First-principles data

r2SCAN meta-GGA predicts that the (10-1) surface of CaLaAl3O7 in P21 has a valence band maximum below the vacuum level of 6.20 eV. r2SCAN+rVV10 gives a (10-2)-oriented AsTeSe surface in C2/m a valence band maximum below the vacuum level of 4.84 eV. r2SCAN+rVV10 gives a (0001)-oriented NaIrSe2 surface in P-3m1 a valence band maximum below the vacuum level of 2.10 eV. r2SCAN meta-GGA gives a (010)-oriented Pb3Fe2Te2O12 surface in Cc a valence band maximum below the vacuum level of 5.91 eV. r2SCAN+rVV10 predicts that the (10-12) surface of 2H-WS2 in P63/mmc has a valence band maximum below the vacuum level of 5.29 eV. As measured, WS2 (R3m) has an ionisation energy of 5.74 eV (film, 1 layer). r2SCAN+U+rVV10 predicts that a (113)-oriented Mg4FeO5 surface in C2/m has a valence band maximum below the vacuum level of 3.70 eV. r2SCAN+rVV10 gives a (10-11)-oriented SrMg2Cl6 surface in P-31m a valence band maximum below the vacuum level of 7.66 eV. r2SCAN+rVV10 predicts that a (100)-oriented ThTaN3 surface in Pnma has a valence band maximum below the vacuum level of 4.94 eV. r2SCAN meta-GGA gives a (31-1)-oriented Sc2V3O8 surface in C2/m a valence band maximum below the vacuum level of 4.41 eV. r2SCAN meta-GGA predicts that a (110)-oriented B3 MgTe surface has a valence band maximum below the vacuum level of 6.11 eV. r2SCAN+rVV10 predicts that the (100) surface of Cs2Ge2S5 in C2/c has a valence band maximum below the vacuum level of 5.44 eV. r2SCAN meta-GGA gives a (001)-oriented Ba3In2O5Te surface in P4/mmm a valence band maximum below the vacuum level of 5.76 eV.